DFT results

Within DD-r2SCANH, Cu₃Nd₃Sb₄ [I-43d] (remark: 4f levels left out) is found to have a DD-r²SCANH E_g(min. direct) − E_g(fundamental) of 0.08 eV.

The (11-21) surface of TaGeH [P-6m2] was studied in r²SCAN, where its surface formation energy equals 1.91 J m-2.

Within revTPSS, Sc2MnCo3 [R-3m] is found to have a ρ of 6.67 g/cm³ and a DOS(E_F) of 0.93 per eV per atom.

AgCdGaTe₃ [Cm] was studied in r²SCAN, where its magnetization M equals 0.00 μ_B/atom.

Within r²SCAN, CaO₃Zr [R3c] is found to have an optical dielectric constant of 4.14, a min ω_opt(Γ) of 179 1/cm, a highest phonon frequency at Γ with the non-analytical term correction of 769 1/cm and an average frequency of the IR-active modes of 254 1/cm.

Within r²SCAN, AuBaSn₃ [I4mm] is found to have a mean atomic volume of 28.6 Å^3/atom. Experimentally, it has a volume of 27.75 Å³/atom (293 K, diffraction).

Within r²SCAN, the (111) surface of SrDy2O4 [Fd-3m] (remark: perhaps lowered by a distortion) is found to have a surface formation energy of 1.37 J m-2.

Within r2SCAN+U with the gap of HSE06, with independent particles, Ho₃O₆V [R-3] is found to have a k_film(193 nm) of 0.16 and a real part of the film's complex refractive index at 193 nm of 2.30.

CuGaLaO₅Sr [Cc] was studied in r2SCAN+rVV10, where its largest local moment equals 0.51 μB and its saturation magnetisation μ_0M_s equals 0.00 T.

BRu₆Ta₂ [Fm-3m] was studied in r²SCAN, where its formation energy per atom equals -0.37 eV atom⁻¹.

Within r²SCAN, Sc5AsSe4 [I4/m] is found to have a mean atomic volume of 20.4 Å^3/atom.

AgZn2InTe4 [I-42m] was studied in r²SCAN, where its mean atomic volume equals 31.2 Å^3/atom.

The (103) surface of Ag2HgSiTe4 [I-42m] was studied in r2SCAN+rVV10, where its surface formation energy equals 0.42 J m-2.

In₄O₉Sc₂ [P-3c1] was studied in r²SCAN, where its ρ equals 6.18 g/cm³, its E_compound − E_competing phases equals 41 meV per atom and its cohesive energy equals 5.36 eV atom⁻¹.

Within r2SCAN+rVV10, HgMg₄S₅ [R3m] is found to have a mean atomic volume of 23.1 Å^3/atom.

Within r²SCAN, AgKTe₃Zr [P2₁/m] is found to have a B_0 of 25 GPa.